* W$_{2}$Re$_{5}$AlB$_{2}$ (P4/mbm): a learned potential, on a structure that the potential relaxed and DFT didn't equilibrium volume V$_{0}$ from ML force field relaxation only (no DFT relaxation) 12.91 Å³/atom, ΔE$_{f}$ with both energy and relaxation from an ML potential instead of DFT -0.093 eV atom⁻¹, MLIP energy above competing phases (MLIP-relaxed structure, no DFT relaxation) 137 meV/atom
* NiBeSi (F$\bar{4}$3m): a learned potential, on a structure that the potential relaxed and DFT didn't equilibrium volume V$_{0}$ from ML force field relaxation only (no DFT relaxation) 11.82 Å³/atom, ΔE$_{f}$ with both energy and relaxation from an ML potential instead of DFT -0.208 eV atom⁻¹, MLIP energy above competing phases (MLIP-relaxed structure, no DFT relaxation) 173 meV/atom
* Mg$_{3}$Ir$_{2}$H$_{5}$ (Cm): a learned potential, on a structure that the potential relaxed and DFT didn't equilibrium volume V$_{0}$ from ML force field relaxation only (no DFT relaxation) 9.80 Å³/atom, ΔE$_{f}$ with both energy and relaxation from an ML potential instead of DFT -0.378 eV atom⁻¹, MLIP energy above competing phases (MLIP-relaxed structure, no DFT relaxation) -12 meV/atom
* Ti$_{3}$Be$_{2}$Si$_{3}$ (P$\bar{6}$2m): a learned potential, on a structure that the potential relaxed and DFT didn't equilibrium volume V$_{0}$ from ML force field relaxation only (no DFT relaxation) 13.14 Å³/atom, ΔE$_{f}$ with both energy and relaxation from an ML potential instead of DFT -0.488 eV atom⁻¹, MLIP energy above competing phases (MLIP-relaxed structure, no DFT relaxation) 85 meV/atom
* B$_{2}$O$_{3}$ (P3$_{2}$): a learned potential, on a structure that the potential relaxed and DFT didn't equilibrium volume V$_{0}$ from ML force field relaxation only (no DFT relaxation) 12.41 Å³/atom, ΔE$_{f}$ with both energy and relaxation from an ML potential instead of DFT -2.647 eV atom⁻¹, MLIP energy above competing phases (MLIP-relaxed structure, no DFT relaxation) 40 meV/atom; vs experiment: B2O3 (P3121): volume 9.05 Å³/atom (diffraction); B2O3 (phase not stated): formation enthalpy -1263.6 kJ/mol (298 K)
* SnF$_{2}$ (I4mm): a learned potential, on a structure that the potential relaxed and DFT didn't equilibrium volume V$_{0}$ from ML force field relaxation only (no DFT relaxation) 17.67 Å³/atom, ΔE$_{f}$ with both energy and relaxation from an ML potential instead of DFT -2.257 eV atom⁻¹, MLIP energy above competing phases (MLIP-relaxed structure, no DFT relaxation) 110 meV/atom; vs experiment: SnF2 (P212121): volume 18.11 Å³/atom (diffraction); SnF2 (monoclinic, C2/c): formation enthalpy -649 kJ/mol
* OsBeSi (Pnma): a learned potential, on a structure that the potential relaxed and DFT didn't equilibrium volume V$_{0}$ from ML force field relaxation only (no DFT relaxation) 11.29 Å³/atom, ΔE$_{f}$ with both energy and relaxation from an ML potential instead of DFT -0.425 eV atom⁻¹, MLIP energy above competing phases (MLIP-relaxed structure, no DFT relaxation) 56 meV/atom
* TbNi2Si6 (Cmcm): a learned potential, on a structure that the potential relaxed and DFT didn't equilibrium volume V$_{0}$ from ML force field relaxation only (no DFT relaxation) 15.27 Å³/atom, ΔE$_{f}$ with both energy and relaxation from an ML potential instead of DFT -0.352 eV atom⁻¹, MLIP energy above competing phases (MLIP-relaxed structure, no DFT relaxation) 139 meV/atom
* KRu2Sn2B (P4/mmm): a learned potential, on a structure that the potential relaxed and DFT didn't equilibrium volume V$_{0}$ from ML force field relaxation only (no DFT relaxation) 18.90 Å³/atom, ΔE$_{f}$ with both energy and relaxation from an ML potential instead of DFT -0.150 eV atom⁻¹, MLIP energy above competing phases (MLIP-relaxed structure, no DFT relaxation) 138 meV/atom
* LaMgAlB$_{3}$ (P4/mmm): a learned potential, on a structure that the potential relaxed and DFT didn't equilibrium volume V$_{0}$ from ML force field relaxation only (no DFT relaxation) 15.38 Å³/atom, ΔE$_{f}$ with both energy and relaxation from an ML potential instead of DFT -0.383 eV atom⁻¹, MLIP energy above competing phases (MLIP-relaxed structure, no DFT relaxation) 93 meV/atom
* Ti$_{2}$Be$_{3}$ (Fdd2): a learned potential, on a structure that the potential relaxed and DFT didn't equilibrium volume V$_{0}$ from ML force field relaxation only (no DFT relaxation) 11.91 Å³/atom, ΔE$_{f}$ with both energy and relaxation from an ML potential instead of DFT -0.080 eV atom⁻¹, MLIP energy above competing phases (MLIP-relaxed structure, no DFT relaxation) 70 meV/atom
* BaF6 (I41/amd): a learned potential, on a structure that the potential relaxed and DFT didn't equilibrium volume V$_{0}$ from ML force field relaxation only (no DFT relaxation) 16.94 Å³/atom, ΔE$_{f}$ with both energy and relaxation from an ML potential instead of DFT -1.561 eV atom⁻¹, MLIP energy above competing phases (MLIP-relaxed structure, no DFT relaxation) 263 meV/atom
* CoNiBe3 (I4mm): a learned potential, on a structure that the potential relaxed and DFT didn't equilibrium volume V$_{0}$ from ML force field relaxation only (no DFT relaxation) 8.52 Å³/atom, ΔE$_{f}$ with both energy and relaxation from an ML potential instead of DFT -0.335 eV atom⁻¹, MLIP energy above competing phases (MLIP-relaxed structure, no DFT relaxation) 24 meV/atom
* KPtTl (P4/nmm): a learned potential, on a structure that the potential relaxed and DFT didn't equilibrium volume V$_{0}$ from ML force field relaxation only (no DFT relaxation) 31.25 Å³/atom, ΔE$_{f}$ with both energy and relaxation from an ML potential instead of DFT -0.071 eV atom⁻¹, MLIP energy above competing phases (MLIP-relaxed structure, no DFT relaxation) 89 meV/atom
* K$_{4}$BaTe$_{2}$ (R$\bar{3}$m): a learned potential, on a structure that the potential relaxed and DFT didn't equilibrium volume V$_{0}$ from ML force field relaxation only (no DFT relaxation) 50.47 Å³/atom, ΔE$_{f}$ with both energy and relaxation from an ML potential instead of DFT -0.992 eV atom⁻¹, MLIP energy above competing phases (MLIP-relaxed structure, no DFT relaxation) 110 meV/atom
* ScCu$_{2}$Tl (Fm$\bar{3}$m): a learned potential, on a structure that the potential relaxed and DFT didn't equilibrium volume V$_{0}$ from ML force field relaxation only (no DFT relaxation) 16.24 Å³/atom, ΔE$_{f}$ with both energy and relaxation from an ML potential instead of DFT -0.225 eV atom⁻¹, MLIP energy above competing phases (MLIP-relaxed structure, no DFT relaxation) 24 meV/atom